DFT results

With HSE06+D3(BJ), we obtain for Cu2HOCl (P4mm) a cell volume per atom of 12.5 Å³/atom. With HSE06 hybrid DFT, we obtain for Sc2Ru3Sn (Cmmm) a cell volume per atom of 16.1 Å³/atom. Calculations on W2RhCu (I4/mmm) with r2SCAN meta-GGA yield a cell volume per atom of 14.2 Å³/atom. With DFT (PBEsol), we obtain for NiSi2 (Fm-3m) (-2.25% biaxial strain in the (110) plane) a cell volume per atom of 12.8 Å³/atom. As measured, unstrained NiSi2 (Fm-3m) has a volume of 13.17 Å³/atom (diffraction). Calculations on CsInBr2 (R-3m) (+2.25% biaxial strain in the (0001) plane) with B1WC yield a cell volume per atom of 40.8 Å³/atom. Calculations on Cd2Ag3 (Immm) (-1.5% uniaxial deformation along [001]) with AM05 yield a cell volume per atom of 17.8 Å³/atom. Calculations on YZnBC (P4/nmm) with HSE06 hybrid DFT yield a cell volume per atom of 13.3 Å³/atom. With PET-OMAD-S+D3(BJ) (machine-learned potential), we obtain for HfSnS4 (P-3m1) a cell volume per atom of 20.7 Å³/atom.